CoI3 (C2/m, No. 12), +0.8% [010] uniaxial strain by LDA => hole eff. mass (directional harmonic avg.) 1.290 m₀, strain energy 0.388 meV/atom, uniaxial stress (+ tensile, − compressive) 0.559 GPa
Bi4Sn3O12 (I4/mmm, No. 139), in the unit cell of Bi4Ti3O12 by r²SCAN+D3(BJ) => hole eff. mass (directional harmonic avg.) 1.214 m₀
MgCdHg2Te4 (Pmm2, No. 25) by PBEsol (remark: doubtful: the gap is so narrow that the bands may be inverted) => hole eff. mass (directional harmonic avg.) 0.072 m₀
K2Cu2STe (Amm2), on the lattice of Rb2Cu2STe by HSE06 (remark: doubtful) => hole eff. mass (directional harmonic avg.) 0.872 m₀
HfTiSnS6 (R-3), R-3 order with 100% unlike pairs by TM => hole eff. mass (directional harmonic avg.) 0.839 m₀
C2H18ZnN2O12S2 (P-1, No. 2), at a pressure of 1 GPa by LDA => hole eff. mass (directional harmonic avg.) 4.563 m₀
YScO4 (Cm, No. 8) by PBEsol => hole eff. mass (directional harmonic avg.) 1.817 m₀, Hill-averaged shear modulus G_H 73.21 GPa, polycrystalline Young's modulus (Hill) 192.2 GPa, Voigt-Reuss-Hill Poisson ratio ν_VRH 0.312, longitudinal sound speed in the polycrystalline material 7.525 km s⁻¹
Mg2PbZnS4 (Pm, No. 6) by PBEsol (remark: doubtful) => hole eff. mass (directional harmonic avg.) 0.568 m₀
GeSeS (P2/m, No. 10), in the unit cell of PbSeS by PBEsol (remark: doubtful: the gap is so narrow that the bands may be inverted) => hole eff. mass (directional harmonic avg.) 0.127 m₀
C2CdN2Se2 (P21/c) by r²SCAN+D3(BJ) => hole eff. mass (directional harmonic avg.) 1.289 m₀
Mg4Zn3O7 (R-3m), at 4 GPa by PBEsol => hole eff. mass (directional harmonic avg.) 1.185 m₀
Na3GaI4 (I4/mmm) by PBEsol => hole eff. mass (directional harmonic avg.) 0.305 m₀
Cd3ZnTe4 (R3m, No. 160) by AM05 => hole eff. mass (directional harmonic avg.) 0.167 m₀
CuMnO2 (P-1, No. 2), +2% (001) biaxial strain, out-of-plane dimension fixed by r2SCAN (remark: doubtful) => hole eff. mass (directional harmonic avg.) 2.085 m₀
Bi2Si2O7 (C2/m, No. 12), +0.5% equibiaxial strain in (001) by r2SCAN => hole eff. mass (directional harmonic avg.) 0.923 m₀, strain energy 0.253 meV/atom, average in-plane stress (σ_xx + σ_yy)/2 (tensile > 0) 0.779 GPa
potassium uranate (I4/mmm, No. 139) by revTPSS (remark: doubtful) => hole eff. mass (directional harmonic avg.) 5.037 m₀
RbKZnS (F-43m, No. 216) by AM05 => hole eff. mass (directional harmonic avg.) 0.645 m₀, stiffness matrix element C12 16.26 GPa
C2H6Zn (P21/c, No. 14), at a pressure of 8 GPa by r²SCAN+D4 => hole eff. mass (directional harmonic avg.) 1.377 m₀
C3H5NS2 (P-1, No. 2), at a pressure of 4.5 GPa by rVV10 => hole eff. mass (directional harmonic avg.) 0.985 m₀
CsSbTe2 (R3m, No. 160) by HSE06 (remark: doubtful) => hole eff. mass (directional harmonic avg.) 1.332 m₀
CdZnGeSe4 (I-4, No. 82), -4.5% equibiaxial strain in (001) by TPSS (remark: doubtful) => hole eff. mass (directional harmonic avg.) 0.721 m₀
Ti3Si5C8 (P3m1, No. 156) by r2SCAN (remark: doubtful) => hole eff. mass (directional harmonic avg.) 0.703 m₀
AlGaTe2 (Cm, No. 8), -3% equibiaxial strain in (001) by r²SCAN+D3(BJ) => hole eff. mass (directional harmonic avg.) 0.343 m₀, strain energy 16.75 meV/atom, average in-plane stress (σ_xx + σ_yy)/2 (tensile > 0) -3.046 GPa
Mg3HgZn2S6 (Cm, No. 8) by r2SCAN => hole eff. mass (directional harmonic avg.) 0.680 m₀
TaNbI6Br2 (C2, No. 5), +1.5% [010] uniaxial strain by rVV10 (remark: doubtful) => hole eff. mass (directional harmonic avg.) 0.821 m₀
NaBaTiBiO6 (F-43m), -0.5% biaxial strain in the (001) plane by HSE06 (remark: doubtful) => hole eff. mass (directional harmonic avg.) 1.259 m₀
RaBi2O6 (P-31m) by TASK (remark: doubtful) => hole eff. mass (directional harmonic avg.) 1.787 m₀
tungsten diselenide (P-6m2, No. 187), at a pressure of 1.5 GPa by LDA => hole eff. mass (directional harmonic avg.) 0.816 m₀ [experimental value: WSe2 (monolayer, P63/mmc): hole mass = 0.45 m_e (monolayer, temperature dependence of Shubnikov-de Haas oscillation amplitude)]
ZnH12TeO9 (R3) by LDA (remark: doubtful) => hole eff. mass (directional harmonic avg.) 2.794 m₀
SrGeF (R-3m, No. 166) by MGGAC => hole eff. mass (directional harmonic avg.) 1.014 m₀
titanium trisulfide (P21/m, No. 11), shear strain of +3% between the [010] and [001] directions by r²SCAN+D3(BJ) (remark: doubtful) => hole eff. mass (directional harmonic avg.) 0.697 m₀ [experimental value: unstrained TiS3 (P21/m): hole mass = 0.37 m_e (along a, nano-ARPES)]
n-butane (C4H10), at a pressure of 3 GPa by mTASK (remark: doubtful) => hole eff. mass (directional harmonic avg.) 2.117 m₀